NbSn<sub>2</sub>PtTe<sub>7</sub>Se (space group Pm, No. 6) (-0.75% [001] uniaxial strain) was studied in DFT-PBEsol, where its lattice parameter along the a axis equals 5.770 angstrom, its lattice parameter b equals 8.027 angstrom, its c equals 7.226 angstrom, its calculated density equals 7.431 g/cm^3, its avg. NN distance r<sub>NN</sub> equals 2.697 angstrom and its smallest first-neighbour distance of tin equals 2.760 angstrom.

Within PBEsol+DMFT, Pd<sub>2</sub>B (space group I4/mcm, No. 140) is found to have a max. long-lived d moment (PM state) of 0.012 μB, a largest instantaneous d-electron local moment of 0.811 μB and a ratio of the quasiparticle effective mass to the band mass of 1.041.

lithium metagermanate (Li<sub>2</sub>GeO<sub>3</sub>) (space group Imm2, No. 44) was studied in MACE-MPA-0 (machine-learned potential), where its cell volume per atom equals 11.1 Å3/atom. Experimentally, Li2GeO3 (Cmc21) has a volume of 10.66 Å³/atom (diffraction).

HfTi<sub>3</sub>N<sub>2</sub> (space group P4mm, No. 99) (+0.75% [001] uniaxial strain) was studied in DFT-HSE06, where its calculated band gap equals 0.00 eV.

TiIrGe (space group Pnma, No. 62) was studied in LAK, where its mean density of states in a window of roughly ±0.4 eV centred on E<sub>F</sub> equals 0.627 states/eV per atom.

Within DFT-PBEsol, NbNi<sub>2</sub>Si<sub>3</sub> (space group R3m, No. 160) is found to have a mean density of states in a window of roughly ±0.2 eV centred on E<sub>F</sub> of 0.454 states/eV per atom.

Cd<sub>3</sub>Mg<sub>2</sub>Te<sub>5</sub> (space group R3m, No. 160) (biaxially strained by +2.4% in the (0001) plane, cell otherwise fixed) was studied in DFT-PBEsol, where its direction-averaged hole mass m<sub>h</sub> (harmonic mean) equals 0.237 mₑ, its strain energy equals 10.03 meV per atom and its mean in-plane normal stress in the tension-positive convention equals 1.984 GPa.

Within HSEsol, Li<sub>2</sub>CdGeS<sub>3</sub>Se (space group Cm, No. 8) is found to have a cell volume per atom of 21.3 Å3/atom.

BaSrCuO<sub>2</sub>F<sub>2</sub> (space group Cmcm, No. 63) was studied in DFT-r2SCAN (remark: doubtful: two programs disagree under PBEsol), where its lattice parameter b equals 13.47 angstrom.

Within WC, Sr<sub>4</sub>BaS<sub>5</sub> (space group I4/mmm, No. 139) is found to have a lowest optical-branch frequency at the BZ center (negative for an imaginary mode) of 46.33 cm-1.

Cd5HgS3Te3 (space group Cm) (-0.8% biaxial strain in the (001) plane) was studied in Stillinger-Weber (force field), where its strain energy equals 0.995 meV per atom and its mean in-plane normal stress in the tension-positive convention equals -0.693 GPa.

Co<sub>2</sub>NiGa<sub>3</sub> (space group P4/mmm, No. 123) ((001) biaxial strain, ε = -1%) was studied in DFT-r2SCAN, where its ε<sub>zz</sub> (z normal to the (001) plane) equals 1.734 %.